Calculated properties

[r²SCAN] GaNTa3(130) surface [Cmcm] (remark: on (130), next to Ga and Ta): adsorption energy ΔE_ads of H2 dissociated into neighboring fragments, calculated with r2SCAN = -1.16 eV
[HSE] AgGaGeSe4 [I-4]: computed lowest direct bandgap = 2.22 eV, computed band gap with SOC = 2.09 eV [experimental value: Ag0.5Ga0.5Ge0.5Se2 (alloy, I-42d): band gap = 1.86 eV, band gap = 2.01 eV (UV-Vis diffuse reflectance)]
[the study of a defect (r2SCAN+rVV10, against HSE06's band edges)] uzonite (As4S5), interstitial magnesium (Mg(i)): defect formation energy at mid-gap under the most favorable growth conditions = 2.05 eV, formation energy of the interstitial with the Fermi level at midgap, referenced to the pure element = -1.14 eV
[r²SCAN] ordered Hf3Sn0.125Ge0.875O8 [P-42m]: volume per atom = 11 Å³ per atom